formula, space group, case, functional, remark, result, expt.
tungsten molybdenum nitride WMoN2, P-3m1, -2% biaxial strain in the (0001) plane, GGA-PBE, -, (0001) out-of-plane strain 1.204 %, -
WSiC2, P3m1, -, PET-MAD-S 1.6 (machine-learned potential), -, Voigt–Reuss–Hill shear modulus 81.35 GPa; VRH Young's modulus 219.1 GPa; C11 372.6 GPa; C12 158.7 GPa; C13 142.3 GPa; C33 530.6 GPa, -
K2P4S7, C2/c, -, MS2, -, computed energy gap 1.95 eV, -
platinum sulfide PtS2, P-3m1, +1.6% biaxial strain in the (0001) plane, GFN1-xTB (tight binding), -, strain energy Es 0.922 meV per atom; average in-plane stress (tensile positive) 0.761 GPa, -
Si2ZrTiO8, Pmm2, -, MACE-MPA-0 (machine-learned potential), -, volume 11.6 Å3/atom, -
iridium nickel silicide Ir2NiSi6, P-3m1, -, PET-OMat-S (machine-learned potential), without LO-TO splitting, highest optical phonon frequency at Γ 357 1/cm, -
tin bromide SnBr2, Pnma, -, rev-vdW-DF2, -, theoretical density 5.061 g/cm³; ⟨dNN⟩ 2.875 angstrom; unit-cell parameter a 8.215 angstrom; b 4.544 angstrom; lattice parameter c 9.794 angstrom; average distance from the Br site to the atoms in its nearest-neighbour shell 3.003 angstrom, "density 4.923 g/cm³, a = 8.394, b = 4.237, c = 10.525 Å (X-ray powder diffraction, on the paper's own axes)"
SnSTe, P2_1/m, +3% biaxial strain in the (010) plane, r²SCAN+D3(BJ)-ATM, -, electronic DOS in a window of about ±0.2 eV centered on the Fermi energy 0.236 states/eV per atom, -
ruthenium nickel germanide RuNiGe2, Pmc2_1, -, PET-OMat-S (machine-learned potential), -, Voigt–Reuss–Hill shear modulus 73.84 GPa; VRH Young's modulus 191.6 GPa; Poisson's ratio νH in the Hill approximation 0.297; longitudinal sound speed in the polycrystalline material 5.385 km s⁻¹; S-wave velocity of the polycrystalline material 2.892 km s⁻¹; Debye characteristic temperature from elastic data 395.7 K, -
barium selenide BaSe3, P-42_1m, +2.25% biaxial strain in the (001) plane, r²SCAN, -, strain energy Es 6.484 meV per atom; average in-plane stress (tensile positive) 1.600 GPa, -
ruthenium silicide RuSi2, Fm-3m, -, LDA, -, lowest zone-center optical phonon frequency (negative if imaginary) 265.6 1/cm, -
SnCd2Se2Te, P3m1, at 6 GPa, LDA, -, electronic DOS in a window of about ±0.2 eV centered on the Fermi energy 0.140 states/eV per atom, -